Crystal, Space group, Case, Functional, Remark, Result, experimental value
(112̄0)-oriented La₂Pd₂SiAs surface, P6̄m2, 4.3 Å thick, r²SCAN+SOC, -, electron work function 3.63 eV, -
KGeTe3, P-1, "(001) surface, 13.0 Å film", HSE06, -, CBM depth below vacuum 3.12 eV, -
MnHfAs₂, P3̄m1, -, PBEsol, -, electronic density of states near the Fermi level (within about 0.4 eV) 0.502 states/eV per atom; degree of spin polarisation around EF -10.89 %; largest single-site spin moment (m_max) 3.191 μ_B, -
MgIn₂, C2/c, "Cd substitutional on Mg (CdMg), 1/8 substitution", PBEsol, -, electronic density of states near the Fermi level (within about 0.4 eV) 0.401 states/eV per atom, -
Mg₅LaY₂, I4/mmm, "neutral La on the Y site (LaY), simulation box of 40 atoms", rMS-RPBEl, -, electronic density of states near the Fermi level (within about 0.4 eV) 0.759 states/eV per atom, -
Ca2Mg3La, P4/mmm, "neutral Ca vacancy, 72-atom cell", r²SCAN, -, electronic density of states near the Fermi level (within about 0.4 eV) 0.902 states/eV per atom, -
ordered BiI₀.₅Br₂.₅, P1, -, r²SCAN+D3(BJ), -, bulk elastic modulus 11 GPa, -
VMnRuCo, F-43m, -, PBEsol, -, magnetic moment 1.17 Bohr magnetons per atom, -
(112̄0)-oriented ordered Cd₀.₇₅Hg₀.₂₅Te surface, P3m1, 9.2 Å thick, HSE06, -, E_surf 0.17 J/m2, -
AgP₂BiS₆, P1̄, "As substitutional on S (AsS) (site 2 of 6), 1/24 substitution", HISS, doubtful, calculated largest eigenvalue gap in the neighborhood of the Fermi level 1.672 eV, "undoped AgP2BiS6 (P-1): band gap = 1.7 eV (powder, 295 K, diffuse reflectance)"
La2Pt3As, Fmmm, "Zn substituting for As, 1 in 6", HSE06, -, electronic density of states near the Fermi level (within about 0.4 eV) 0.387 states/eV per atom, -
Pt₃Cu₂Al₃, P4mm, "neutral vacant Cu site (VCu) (next to 4 Al and 8 Pt), 32-atom supercell, referenced to the pure elements", TM, doubtful: it includes the strain energy of another functional's geometry, ΔEf 1.08 eV, -
Zr₆PdIn, I4/mmm, -, PET-OMat-S (machine-learned potential), -, average volume per atom 21.9 Å3/atom, -
(100)-oriented Au₃AgIn₅ surface, I4̄m2, 4.6 Å thick, r²SCAN, -, mean nearest-neighbour (NN) spacing 2.777 Å; vertical distance between the film's topmost and bottommost nuclei 3.340 Å; min. internuclear distance 2.742 Å, -
(101̄0)-oriented CuPtF₆ surface, R3̄, 7.2 Å thick, r²SCAN+rVV10, -, magnetic moment 0.23 Bohr magnetons per atom, -
CaPb3, Pm-3m, "neutral Ca vacancy, 32-atom cell, Ca-rich", r²SCAN, -, ΔEf 2.03 eV, -
(112̄0)-oriented SrMgPt₂Si₂ surface, P3̄m1, 8.5 Å thick, TM, doubtful: it includes the strain energy of another functional's geometry, E_surf 1.24 J/m2, -
SrInP, P3m1, -, AM05, -, calculated largest eigenvalue gap in the neighborhood of the Fermi level 0.601 eV; calculated highest occupied to lowest unoccupied eigenvalue gap 0.601 eV, -
Sc6ZnAl5, Cmmm, -, MACE-MPA-0 (machine-learned potential), -, bulk elastic modulus 80 GPa, -
Sr₂SCl₂, C2/m, -, PET-OMat-S+D3(BJ) (machine-learned potential), -, Hill shear modulus 13.24 GPa; Hill Young's modulus EH 33.52 GPa; ν_VRH 0.266, -
Nb₅SiAs₂, I4/mcm, -, PBEsol, -, lowest q = 0 optical phonon frequency ν_opt (minus sign if imaginary) 94.45 cm⁻¹, -
delta′-NbN, P63/mmc, "Rh substituting for Nb, 1 in 18", GAM, doubtful: it includes the strain energy of another functional's geometry, ΔE_sub 3.07 eV, -
(001)-oriented MnP-type RhGe surface, -, 12.9 Å thick, r²SCAN, doubtful: it includes the strain energy of another functional's geometry, E_surf 1.70 J/m2, -
(010)-oriented Ti₃Nb surface, Amm2, 9.5 Å thick, r²SCAN, -, E_surf 1.93 J/m2, -